crystal & space group & system & experiment & functional & remark & calculated smallest direct gap [eV] \\
\hline
WN2 & P63/mmc & -2.4% uniaxial strain along [0001] & - & PW91 & - & 1.518 \\
CsGeCl₃ & R3m, No. 160 & - & - & rSCAN & - & 1.313 \\
HfZrO4 & P-4m2 & at 6 GPa & - & AM05 & - & 4.364 \\
ordered Ba₀.₅Ca₀.₅FCl & P4mm, No. 99 & - & - & HSE06@PBE & - & 6.509 \\
Nb₂O₅ & Pmmn, No. 59 & - & Nb2O5 (orthorhombic, Pbam): band gap = 3.5 eV & GGA-PBE & - & 2.923 \\
InGa3Se4 & Cm & +0.8% biaxial strain in the (100) plane & - & r2SCAN+D3(BJ) & - & 0.967 \\
Mg₂CdZn₃O₆ & Cm, No. 8 & -1.5% [001] uniaxial strain & - & vdW-DF-cx & - & 1.214 \\
NaAgTa₂O₆ & R3, No. 146 & - & - & GW (G₀W₀@PBE) & - & 3.528 \\
fergusonite YNbO₄ & - & - & band gap = 4.56 eV (monoclinic fergusonite, powder, 300 K, diffuse reflectance) & vdW-DF & - & 3.651 \\
In2PAs & P-4m2 & - & - & PBE+D3 & doubtful: the gap is so narrow that the bands may be crossed or inverted & 0.060 \\
rock-salt CdS & Fm3̄m, No. 225 & - & CdS (wurtzite, P63mc): band gap = 2.42 eV (at Γ) & HSE & - & 2.996 \\
MgHgZnTe3 & P3m1 & -4.5% biaxial strain in the (0001) plane, other dimensions held & - & PBE0@PBE & - & 1.947 \\